- RhPtO4 in No. 47: DFT-PBEsol computed bandgap 0.00 eV
- ordered AlSe0.25S0.75 in No. 6: DFT-PBE computed bandgap 1.87 eV
- Ca3ZnO4 in Pm-3m: GW (G0W0 from PBE) computed bandgap 2.32 eV
- PdP2 (palladium diphosphide) in No. 15, +1.5% biaxial strain in the (001) plane, other dimensions held: DFT (LDA) computed bandgap 0.31 eV [measured: unstrained PdP2 (C2/c): band gap = 0.65 eV]
- Sr2ZnMoO6 in No. 225, at 7.5 GPa: DFT-PBE computed bandgap 2.02 eV [measured: Sr2ZnMoO6 (I4/m) at ambient pressure: band gap = 2.7 eV (powder, diffuse reflectance)]
- HfZr3O8 in P-4m2, -1.5% biaxial strain in the (001) plane: DFT-PBEsol computed bandgap 4.19 eV
- BC2N in No. 25, +4.5% uniaxial strain along [010], other dimensions held: DFT-PBE computed bandgap 1.37 eV [measured: unstrained BC2N (phase not stated): band gap = 2.0 eV]
- ferroelectric sodium nitrite, -0.8% uniaxial strain along [010]: HSE06@PBE computed bandgap 4.43 eV [measured: unstrained NaNO2 (Imm2): optical gap = 3.14 eV (single crystal, 298 K, approximate, optical absorption edge)]
- ordered Ge0.5Si2.5N4 in No. 6: PBEsol+D3 computed bandgap 4.04 eV
- TaVMoO8 in P1, P1 order with 100% unlike pairs: PBE0 (remark: doubtful: the cells may differ in a second way, such as a distortion that only some of them made, so their differences needn't come from the stated change) computed bandgap 3.19 eV
- MgZnO2 in Pmm2: DFT-PBE computed bandgap 1.59 eV [measured: Mg0.5Zn0.5O (alloy): band gap = 4.5 eV (film, metastable solid solution)]
- InGaAl2P4 in No. 8: HSE06@PBE computed bandgap 2.26 eV
- vacancy-ordered double perovskite cesium tellurium chloride, -2% biaxial strain in the (001) plane: HSE06@PBE computed bandgap 3.39 eV [measured: unstrained Cs2TeCl6 (Fm-3m): optical gap = 3.15 eV (powder, 300 K, UV-vis absorption)]
- HfWTi2O8 in Pmmm: DFT-r2SCAN computed bandgap 0.00 eV
- ordered Sn0.375Si0.625 in No. 215: DFT-PBE computed bandgap 0.39 eV
- Ba2FeVO6 in Pmm2, -3% biaxial strain in the (100) plane: DFT-PBE computed bandgap 0.00 eV
- PtNi5Si3 in No. 38, +1.2% biaxial strain in the (001) plane: DFT-PBE computed bandgap 0.00 eV
- FeSi (iron monosilicide) in No. 225: DFT-r2SCAN (remark: not the ground state) computed bandgap 0.00 eV [measured: FeSi (B20 cubic chiral, P213): band gap = 0.06 eV (single crystal, electrical resistivity)]
- rock-salt indium nitride in No. 225, on the lattice of HfN: DFT-PBEsol computed bandgap 0.55 eV [measured: unstrained InN (P63mc): band gap = 0.68 eV (300 K, direct)]
- Ge3Si in P21/m: DFT-r2SCAN computed bandgap 0.25 eV
- InGaN2 in Pmn21, +2% biaxial strain in the (001) plane: PBE0@PBE computed bandgap 1.85 eV [measured: In0.5Ga0.5N (alloy, wurtzite, P63mc): band gap = 1.75 eV (film, 295 K, optical absorption)]
- GeHfO4 in No. 149: DFT (LDA) computed bandgap 4.35 eV
- MoSeTe in No. 186, -1% biaxial strain in the (0001) plane: B3PW91 computed bandgap 1.45 eV
- Föppl-structure lithium peroxide: DFT-PBE computed bandgap 2.24 eV [measured: optical gap = 3.0 eV (powder, 295 K, UV/Vis diffuse reflectance)]
- SrPbSn2O6 in Amm2: PBE0 computed bandgap 3.21 eV
- rock-salt germanium telluride: HSE06@PBE computed bandgap 0.60 eV [measured: GeTe (amorphous): optical gap = 0.7 eV (amorphous)]
- MnFeNi2 in No. 123: DFT-PBE computed bandgap 0.00 eV
- Co4HfZrSi4 in No. 123, +3.6% uniaxial strain along [110]: DFT-r2SCAN computed bandgap 0.00 eV
- PbSi2 in No. 156: MS2 computed bandgap 0.00 eV
- In3ScO6 in No. 146, +1.5% shear strain between [1-100] and [11-20]: HSE03 computed bandgap 3.25 eV
- ordered Sn0.5Ge0.5Te in No. 123: DFT-r2SCAN computed bandgap 0.00 eV
- Ti3SiO8 in C2/m: DFT-HSE06 computed bandgap 2.95 eV